{"formula": "AlGa3P3As", "sg": "Pmm2", "case": "neutral V_Ga (site 3 of 3), 32-atom supercell", "xc": "PBEsol+SOC", "largest local spin magnetic moment μ_spin [Bohr magnetons]": 0.147, "maximum magnitude of the site-projected orbital moment [Bohr magnetons]": 0.001}
{"formula": "In6NP3As2", "sg": "Pm", "xc": "hybrid DFT (HSE06)", "theoretical E_gap (HOMO-LUMO) [eV]": 0.025}
{"formula": "BaHBr2", "sg": "P2/m", "case": "neutral O interstitial, 32-atom cell, from the pure elements", "xc": "SevenNet-0 (machine-learned potential)", "E_f [eV]": -2.88}
{"formula": "Zr3ScY2N6", "sg": "C2/m", "case": "(010) face, 14.7 Å slab", "xc": "DFT (r2SCAN)", "theoretical E_g [eV]": 0.00}
{"formula": "InZn7Ba2", "sg": "C222", "xc": "DFT (PBEsol)", "remark": "doubtful: it relaxed to a cell whose proportions differ from the given one's by over 8%", "density of states within about 0.4 eV of the Fermi energy [states/eV per atom]": 0.618}
{"formula": "ordered GaSe0.5S0.5", "sg": "R3m", "case": "atomically thin sheet, 2-layer", "xc": "HSE06@PBE", "theoretical E_g [eV]": 2.56}
{"formula": "pyrite-type cobalt diselenide", "measured": "volume = 16.76 Å³/atom (diffraction)", "xc": "SevenNet-0 (machine-learned potential)", "atomic volume [A^3/atom]": 16.7}
{"formula": "Al2Mg5Ba", "sg": "Immm", "case": "Zn_Al, 1 out of 16", "xc": "DFT (PBEsol)", "substitution energy [eV]": -0.09}
{"formula": "ordered Mg0.5Zn0.5Se", "sg": "Pmc2_1", "xc": "MS0", "hole eff. mass (directional harmonic avg.) [m_e]": 0.465}
{"formula": "Al5CuNi2", "sg": "R3m", "xc": "MACE-MPA-0 (machine-learned potential)", "elastic constant C44 [GPa]": 44.99, "Poisson's ratio (Voigt–Reuss–Hill average)": 0.339, "polycrystalline P-wave velocity [km/s]": 5.744, "shear sound speed (polycrystalline) [km/s]": 2.835, "Debye temperature derived from elastic moduli [K]": 393.3}
{"formula": "FeNb2", "sg": "I4/mcm", "case": "(100) face, 6.0 Å slab", "xc": "hybrid DFT (HSE06)", "work function Φ [eV]": 4.11}
{"formula": "In4P2AsSb", "sg": "Cm", "xc": "DFT (r2SCAN)", "theoretical E_gap (HOMO-LUMO) [eV]": 0.000}